CsCl-type PdIn, ε_biax = +3% in the (111) plane by HSE06 (remark: doubtful) -> Fermi-surface average of v_F 13.64 10⁵ m/s, energy relative to the unstrained structure 16.96 meV atom⁻¹
VHg in P2₁/m by HSE06 -> Fermi-surface average of v_F 6.225 10⁵ m/s
CoAg2Cu in P4/mmm by LDA (remark: doubtful) -> Fermi-surface average of v_F 2.837 10⁵ m/s, spin polarization near the Fermi level -71.65 %
PuSi₃ in Pm3̄m by LDA (remark: not the ground state) -> Fermi-surface average of v_F 1.946 10⁵ m/s, spin polarization near the Fermi level 52.50 %, Voigt–Reuss–Hill shear modulus 94.99 GPa, polycrystalline Young's modulus (Hill) 224.1 GPa, stiffness matrix element C11 234.8 GPa, stiffness matrix element C12 57.36 GPa
AgCu in P4/mmm, uniaxial strain ε = -2% along [100] by BEEF-vdW (remark: doubtful) -> Fermi-surface average of v_F 11.58 10⁵ m/s
B2 IrAl, uniaxial strain ε = +1.5% along [001] by WC (remark: doubtful) -> Fermi-surface average of v_F 4.104 10⁵ m/s
tetragonal caesium superoxide, ε_biax = +1.2% in the (001) plane by GGA-PBEsol -> Fermi-surface average of v_F 1.000 10⁵ m/s, energy relative to the unstrained structure 0.591 meV atom⁻¹, mean in-plane stress (negative in compression) 0.625 GPa
CsCl-type iron monosilicide, uniaxial strain ε = -1.5% along [001] by LDA (remark: doubtful) -> Fermi-surface average of v_F 1.786 10⁵ m/s
Nb3In in P4/mmm by HISS (remark: doubtful) -> Fermi-surface average of v_F 4.097 10⁵ m/s
chromous sulfide (CrS) in P6₃/mmc by GGA-PBEsol (remark: not the ground state) -> Fermi-surface average of v_F 3.095 10⁵ m/s, spin polarization near the Fermi level 0.72 %, maximum spin magnetic moment on a single atom 2.263 Bohr magnetons, magnetocrystalline anisotropy energy (positive for an easy axis) -0.048 meV atom⁻¹, MAE density (easy axis if positive) -0.575 MJ/m³, orbital moment m_orb of the most strongly magnetic element -0.007 Bohr magnetons [measured: CrS (monoclinic, C2/c): ordered moment 3.4 μB (for Cr, neutron diffraction)]
ZnTaNi2 in P4/mmm by LDA (VWN) (remark: doubtful) -> Fermi-surface average of v_F 4.111 10⁵ m/s
CsCl-type MnPd by OFR2 (remark: not the ground state; doubtful) -> Fermi-surface average of v_F 5.320 10⁵ m/s
HfRu₂Cu in P4/mmm, external pressure of 12 GPa by AM05 (remark: doubtful) -> Fermi-surface average of v_F 3.421 10⁵ m/s
ScWB₂ in Amm2, lattice fixed to that of TiWB₂ by v2-sregTM (remark: doubtful) -> Fermi-surface average of v_F 5.189 10⁵ m/s
FeAu in Pm3̄m by LDA (remark: not the ground state; doubtful) -> Fermi-surface average of v_F 2.508 10⁵ m/s
α-ditantalum carbide by AM05 (remark: doubtful) -> Fermi-surface average of v_F 4.088 10⁵ m/s
AgBi in P6₃/mmc by GGA-PBEsol -> Fermi-surface average of v_F 9.034 10⁵ m/s
ordered EuS₀.₅Te₀.₅ in P4/mmm by GGA-PBEsol -> Fermi-surface average of v_F 0.582 10⁵ m/s, spin polarization near the Fermi level 94.64 %, maximum spin magnetic moment on a single atom 6.581 Bohr magnetons
lanthanum monobismuthide (LaBi) in P4/mmm, external pressure of 4.5 GPa by r²SCAN (remark: doubtful) -> Fermi-surface average of v_F 3.830 10⁵ m/s
Ni₃Ga in I4/mmm, uniaxial strain ε = +0.75% along [110] by AM05 -> Fermi-surface average of v_F 1.843 10⁵ m/s
Ni₂CuIn in P4/mmm by LDA (remark: doubtful) -> Fermi-surface average of v_F 4.091 10⁵ m/s
SrZnSn in P-6m2 by LDA (remark: doubtful) -> Fermi-surface average of v_F 4.275 10⁵ m/s
B11 TiAg in P4/nmm by OFR2 (remark: doubtful) -> Fermi-surface average of v_F 2.594 10⁵ m/s
MgAu₂Ga in Fm3̄m, lattice fixed to that of MgAu₂Al by LDA (remark: doubtful) -> Fermi-surface average of v_F 10.70 10⁵ m/s
L12 Fe₃Pt, uniaxial strain ε = +1.5% along [110] by v2-sregTM -> Fermi-surface average of v_F 3.537 10⁵ m/s, spin polarization near the Fermi level -64.52 %, maximum spin magnetic moment on a single atom 2.859 Bohr magnetons [measured: unstrained Fe3Pt (Pm-3m): ordered moment 2.7 μB (for Fe)]
ordered Mg₀.₅Zn₀.₅In in R3̄m, lattice fixed to that of AgZnIn₂ by v2-sregTM (remark: doubtful) -> Fermi-surface average of v_F 11.73 10⁵ m/s
Ti₂ZnGa in P4/mmm, +3.6% equibiaxial strain in (001), other strain components zero by HSE06 (remark: doubtful) -> Fermi-surface average of v_F 5.267 10⁵ m/s
MnTe in P4/nmm by r2SCAN-L (remark: not the ground state; doubtful) -> Fermi-surface average of v_F 2.228 10⁵ m/s
YGa₃ in Pm3̄m, -3% equibiaxial strain in (001), other strain components zero by GGA-PBEsol (remark: doubtful) -> Fermi-surface average of v_F 7.203 10⁵ m/s
HfZr₂In in P4/mmm by LDA (remark: doubtful) -> Fermi-surface average of v_F 3.355 10⁵ m/s
AuPTe in Cm by GGA-PBEsol -> Fermi-surface average of v_F 6.701 10⁵ m/s
LiO in P63/mmc, started as wurtzite by TM (remark: doubtful) -> Fermi-surface average of v_F 1.845 10⁵ m/s